1. monoclinic ordered GeS0.5Se0.5 in P21/m, two-dimensional structure, thickness of 3 layers: DFT-LDA ionization potential 4.94 eV; vs experiment: GeS0.5Se0.5 (alloy, Pnma): ionisation energy 5.6 eV (XPS)
2. (11-20)-oriented rhombohedral ordered GaP0.4As0.6 surface in R3m, film thickness 6.0 Å: PBE+D3 ionization potential 5.06 eV
3. (001)-oriented tetragonal Rb2CaH4 surface in I4/mmm, film thickness 14.6 Å: HSE06@PBE ionization potential 4.79 eV
4. (100)-oriented rutile-type ZrO2 surface, film thickness 7.4 Å: HSE06@PBE ionization potential 8.66 eV
5. (10-10)-oriented hexagonal MgLiP surface in P-62m, film thickness 22.7 Å: DFT (PBE) ionization potential 3.81 eV
6. SnMgO2 in Aem2, sheet, 3 layers: rev-vdW-DF2 ionization potential 5.10 eV
7. (11-20)-oriented trigonal ordered CdSe0.5Te0.5 surface in P3m1, film thickness 6.8 Å: PBE0@PBE ionization potential 6.49 eV
8. BiSbSe3, two-dimensional structure, biaxially strained in-plane by +1.5%: HSE06 hybrid DFT (remark: doubtful) ionization potential 6.20 eV
9. W2Mo2S5Se3, two-dimensional structure: r2SCAN meta-GGA (remark: doubtful) ionization potential 5.51 eV
10. (110)-oriented rock-salt MgO surface, film thickness 9.0 Å: r2SCAN+D4 ionization potential 4.83 eV; vs experiment: MgO (Fm-3m): ionisation energy 6.7 eV (MIES)
11. (10-10)-oriented wurtzite GaSb surface in P63mc, film thickness 3.8 Å: revPBE ionization potential 4.71 eV; vs experiment: GaSb (F-43m): ionisation energy 4.71 eV (photothreshold)
12. beta-GaSe in P63/mmc, two-dimensional structure, thickness of 3 layers: PBEsol+D3(BJ) ionization potential 5.27 eV; vs experiment: GaSe (P-6m2): ionisation energy 5.4 eV (ultraviolet photoemission in ultrahigh vacuum)
13. ZnI2, Se_I in a sheet, substitution level 1/24: DFT (PBEsol) ionization potential 5.82 eV
14. (100)-oriented orthorhombic MoCoSi surface in Pnma, film thickness 6.0 Å: DFT (PBE) ionization potential 4.65 eV
15. (100)-oriented monoclinic InScO3 surface in C2/m, film thickness 11.5 Å: LAK ionization potential 6.44 eV
16. (11-20)-oriented trigonal GaAlPSb surface in P3m1, film thickness 6.1 Å: PBE+D3(BJ) ionization potential 5.03 eV